## SnSi4Ge2C (Cm), -4.5% biaxial strain in the (001) plane
LDA results
remark: without LO-TO splitting
highest Γ-point phonon frequency: 782 1/cm

## In2Ga4PAs5 (P3m1)
PBEsol results
remark: without LO-TO splitting
highest Γ-point phonon frequency: 352 1/cm

## antifluorite Li2Te (Fm-3m), -1.5% biaxial strain in the (001) plane
r2SCAN+D3(BJ) results
remark: without LO-TO splitting
highest Γ-point phonon frequency: 328 1/cm

## Cu2AgFrSe2 (C2/m), -1% biaxial strain in the (010) plane
r2SCAN+D3(BJ) results
remark: without LO-TO splitting
highest Γ-point phonon frequency: 331 1/cm

## Zn2HgBeTe4 (P-4m2)
r²SCAN results
remark: without LO-TO splitting
highest Γ-point phonon frequency: 444 1/cm

## Hg2As3Br (C2/c)
r²SCAN results
remark: without LO-TO splitting
highest Γ-point phonon frequency: 261 1/cm

## zinc-blende AlN
LDA results
remark: without LO-TO splitting
highest Γ-point phonon frequency: 664 1/cm
expt.: AlN (F-43m): highest zone-centre phonon 646 cm⁻¹ (film, infrared spectroscopic ellipsometry)

## Mg4RbP2As (P4/mmm), +1.2% uniaxial strain along [100]
LDA results
remark: without LO-TO splitting
highest Γ-point phonon frequency: 357 1/cm

## AlW (P4/nmm)
PBEsol results
remark: without LO-TO splitting
highest Γ-point phonon frequency: 368 1/cm

## CoBi2O6 (P-31m), +1.6% uniaxial strain along [0001]
SevenNet-l3i5 (machine-learned potential) results
remark: without LO-TO splitting
highest Γ-point phonon frequency: 496 1/cm

## NbTi5C6 (P-3m1), -1.5% uniaxial strain along [0001]
PBEsol results
remark: without LO-TO splitting
highest Γ-point phonon frequency: 733 1/cm

## AlMn3V2 (Cmmm), +1.6% uniaxial strain along [100], other dimensions held
PET-OMat-S (machine-learned potential) results
remark: without LO-TO splitting
highest Γ-point phonon frequency: 383 1/cm